Task: estimate the r2SCAN meta-GGA result for HfZr (space group Pm-3m).
Answer: N(E) within ~0.2 eV of E_F 1.906 states/eV per atom, mean magnitude of the group velocity on the Fermi surface 3.659 10⁵ m/s and energy per atom referenced to the CuPt-type structure 92.59 meV/atom

Q: What does GGA-PBE give for Nb2CN (space group P4/mmm) (+1.5% uniaxial strain along [100])?
A: The N(E) within ~0.2 eV of E_F is 0.458 states/eV per atom, the mean magnitude of the group velocity on the Fermi surface is 7.575 10⁵ m/s, the E_strain is 3.212 meV/atom and the σ (uniaxial, tension positive) is 6.197 GPa.

Task: estimate the BLYP result for Mn3Ge (space group Pm-3m) (on the lattice of Ni3Ge).
Answer: N(E) within ~0.2 eV of E_F 1.055 states/eV per atom, mean magnitude of the group velocity on the Fermi surface 1.947 10⁵ m/s, spin polarisation in the vicinity of the Fermi level 61.71 % and maximum local spin moment 1.708 μB
Experimentally, Mn3Ge (P63/mmc) has an ordered moment of 2.5 μB (for Mn, roughly, at 100 K, by neutron diffraction, on a powder).

Q: What does GGA-PBEsol give for Li2Ag4O3 (space group P-3m1) (at 2 GPa)?
A: The N(E) within ~0.2 eV of E_F is 0.460 states/eV per atom.

Q: What does GFN1-xTB (tight binding) give for ordered Sn0.125Si0.375Ge0.5 (space group P3m1)?
A: The N(E) within ~0.2 eV of E_F is 0.071 states/eV per atom.

Q: What does GGA-PBEsol give for TaPbSe2 (space group P-6m2) (at 3 GPa)?
A: The N(E) within ~0.2 eV of E_F is 0.402 states/eV per atom, the mean magnitude of the group velocity on the Fermi surface is 4.977 10⁵ m/s, the directionally averaged bare plasma frequency is 4.323 eV, the intraband plasma frequency ω_p (E ∥ ab) is 5.036 eV, the intraband plasma energy for polarisation parallel to the c axis is 2.311 eV and the product of resistivity and electron mean free path, averaged over directions is 17.92 10⁻¹⁶ Ω m².

Task: estimate the GGA-PBEsol result for Cu2NiSn (space group Pm) (-0.5% uniaxial strain along [100]).
Answer: N(E) within ~0.2 eV of E_F 0.445 states/eV per atom, E_strain 0.144 meV/atom and σ (uniaxial, tension positive) -0.553 GPa

Q: What does GGA-PBE give for YHF (space group F-43m) (at 4 GPa)?
A: The N(E) within ~0.2 eV of E_F is 0.405 states/eV per atom and the mean magnitude of the group velocity on the Fermi surface is 4.446 10⁵ m/s.

Task: estimate the GGA-PBEsol result for VGe2Sb (space group R3m) (+1.6% biaxial strain in the (0001) plane, other dimensions held).
Answer: N(E) within ~0.2 eV of E_F 0.787 states/eV per atom, mean magnitude of the group velocity on the Fermi surface 2.433 10⁵ m/s, E_strain 4.449 meV/atom and mean in-plane stress σ_∥ (positive = tensile) 2.321 GPa

Task: estimate the DFT-LDA result for Cu4Al3 (space group C2/m) (-1% biaxial strain in the (001) plane).
Answer: N(E) within ~0.2 eV of E_F 0.250 states/eV per atom

Q: What does GGA-PBEsol give for TaW3 (space group Pm-3n) (+2% biaxial strain in the (110) plane)?
A: The N(E) within ~0.2 eV of E_F is 0.675 states/eV per atom, the E_strain is 15.90 meV/atom and the mean in-plane stress σ_∥ (positive = tensile) is 7.769 GPa.

Q: What does GGA-PBEsol give for D022 niobium trialuminide (+2.25% biaxial strain in the (001) plane, other dimensions held)?
A: The N(E) within ~0.2 eV of E_F is 0.141 states/eV per atom, the E_strain is 16.44 meV/atom and the mean in-plane stress σ_∥ (positive = tensile) is 7.198 GPa.

Task: estimate the LAK result for ordered PdNiSi0.5Ge1.5 (space group Pm).
Answer: N(E) within ~0.2 eV of E_F 0.341 states/eV per atom

Q: What does AM05 give for CdCuS2 (space group P3m1)?
A: The N(E) within ~0.2 eV of E_F is 0.553 states/eV per atom, the mean magnitude of the group velocity on the Fermi surface is 3.545 10⁵ m/s, the polycrystalline shear modulus in the Voigt-Reuss-Hill approximation is 14.80 GPa, the VRH Young's modulus is 41.32 GPa, the elastic stiffness coefficient c11 is 82.16 GPa and the elastic stiffness coefficient c12 is 53.56 GPa.

Q: What does GGA-PBEsol give for MoTiC2 (space group P-3m1)?
A: The N(E) within ~0.2 eV of E_F is 0.508 states/eV per atom and the mean magnitude of the group velocity on the Fermi surface is 3.069 10⁵ m/s.

Task: estimate the TPSS result for zinc silicon nitride (space group P-6m2) (at 8 GPa).
Answer: N(E) within ~0.2 eV of E_F 0.350 states/eV per atom and mean magnitude of the group velocity on the Fermi surface 3.785 10⁵ m/s

Task: estimate the GGA-PBE result for ordered Zr0.25Ti0.75N (space group R-3m) (-1.6% biaxial strain in the (0001) plane).
Answer: N(E) within ~0.2 eV of E_F 0.378 states/eV per atom

Task: estimate the r2SCAN meta-GGA result for copper(I) aluminate (space group P4/mmm).
Answer: N(E) within ~0.2 eV of E_F 0.189 states/eV per atom and mean magnitude of the group velocity on the Fermi surface 1.775 10⁵ m/s

Q: What does PW91 give for ordered NiGe0.25Si0.75 (space group R3) (-0.5% biaxial strain in the (0001) plane)?
A: The N(E) within ~0.2 eV of E_F is 0.358 states/eV per atom.

Q: What does GGA-PBE give for TaOS (space group Pmn21) (on the lattice of TaOSe)?
A: The N(E) within ~0.2 eV of E_F is 0.424 states/eV per atom.

Task: estimate the GGA-PBE result for rock salt cerium monoantimonide (+2% biaxial strain in the (001) plane) (remark: doubtful).
Answer: N(E) within ~0.2 eV of E_F 3.767 states/eV per atom and spin polarisation in the vicinity of the Fermi level 90.52 %

Q: What does GGA-PBEsol give for ordered Nb0.5Ta0.5TiC2 (space group Pmmm) (at 16 GPa)?
A: The N(E) within ~0.2 eV of E_F is 0.361 states/eV per atom.

Task: estimate the r2SCAN+rVV10 result for PdZr3Ni2Si3 (space group P3m1).
Answer: N(E) within ~0.2 eV of E_F 0.489 states/eV per atom

Task: estimate the rev-vdW-DF2 result for Mn2PI (space group P3m1).
Answer: N(E) within ~0.2 eV of E_F 0.466 states/eV per atom, mean magnitude of the group velocity on the Fermi surface 1.850 10⁵ m/s and maximum local spin moment 3.499 μB